{"compound": "monoclinic Cu2PbO2", "space_group": "C2/c", "method": "DFT-PBE", "V/N [Å^3/atom]": 16, "observed": "volume = 15.08 Å³/atom (diffraction)"}